Simulation summary

Calculations on Zn$_{5}$SSe$_{2}$Te$_{2}$ in R3m with optB88-vdW yield a cell volume per atom of 25.8 Å3/atom.

Calculations on ScSi$_{2}$TaO$_{8}$ in I$\bar{4}$ with MACE-MPA-0 (machine-learned potential) yield a bulk modulus B$_{0}$ of 213 GPa.

With GFN1-xTB (tight binding), we obtain for SnSi$_{3}$ in Fmm2 (+3% strain along [001], no Poisson relaxation) (remark: without LO-TO splitting) a highest optical phonon frequency at Γ of 448 cm⁻¹.

With SevenNet-0 (machine-learned potential), we obtain for K$_{2}$AgF$_{3}$ in P$\bar{3}$m1 a formation enthalpy of -2.12 eV/atom.

Calculations on TaP$_{2}$ in C2/m with DFT (PBEsol) yield a D$_{calc}$ of 8.632 g cm⁻³, a nearest-neighbor distance averaged over all atoms of 2.444 Å, an a of 8.824 Å, a unit-cell parameter b of 3.247 Å, a c-axis length of 7.473 Å and an angle between the a and c axes of the conventional cell of 119.2 °. In experiments on it, the density is 8.41 g/cm³ (NbAs2 type) and a = 8.869, b = 3.269, c = 7.499 Å (single crystal, single-crystal X-ray diffraction, on the paper's own axes).

Calculations on AlBP$_{2}$ in P3m1 with DFT (PBE) yield an elastic stiffness constant C$_{33}$ of 290.5 GPa and an elastic stiffness constant C$_{44}$ of 56.45 GPa.

With HSE06@PBE, we obtain for SrAl$_{2}$ZrO$_{6}$ in P4/mmm a calculated minimum vertical band gap of 4.328 eV.

With DFT-LDA, we obtain for SrSnPb$_{2}$ in P4/mmm (0.5 GPa) (remark: doubtful) an average DOS within approximately ±0.2 eV of the Fermi level of 0.399 states/eV per atom and an average v$_{F}$ of 4.655 10⁵ m/s.